DFT results

| Crystal | Symmetry | System | observed | Theory | Volume [Å³/atom] |
|---|---|---|---|---|---|
| antiperovskite Li3SeH | - | - | - | rSCAN | 12 |
| MgY4Zn2Al | R-3m | - | - | SG4 | 23 |
| WSTe | No. 12 | - | - | r²SCAN+rVV10 | 22 |
| ZrV3Ru4 intermetallic | No. 229 | - | - | r²SCAN | 14 |
| strontium lanthanum titanium oxide (SrLa2TiO6) | No. 12 | - | - | MACE-MPA-0 (machine-learned potential) | 15 |
| silver gold tin antimonide (Ag2Au2SnSb) | No. 99 | - | - | r²SCAN+rVV10 | 20 |
| calcium scandium niobium oxide (Ca2ScNbO6) | No. 225 | - | - | GGA-PBEsol | 13 |
| SrAg5Cd | I-4m2 | - | - | AM05 | 20 |
| BaCuGe3 | I4mm | - | - | AM05 | 20 |
| cobalt nickel magnesium carbide (CoNi2MgC) | No. 123 | - | - | SevenNet-0 (machine-learned potential) | 11 |
| zinc-blende ZnSe | - | -1.5% uniaxial strain along [001] | unstrained ZnSe (F-43m): volume = 22.76 Å³/atom (diffraction) | SOGGA | 22 |
| tetragonal perovskite BaTiO3 | - | - | volume = 12.86 Å³/atom (diffraction) | SOGGA | 13 |
| FeCoGa2 | C2/m | - | - | SevenNet-l3i5 (machine-learned potential) | 12 |
| CsHS | P21/m | - | - | r²SCAN | 31 |
| CaPbWO6 | P312 | - | - | PET-MAD-S 1.6 (machine-learned potential) | 14 |
| sodium indium gallium oxide (Na3In2GaO6) | No. 162 | +2% uniaxial strain along [0001] | - | GGA-PBEsol | 12 |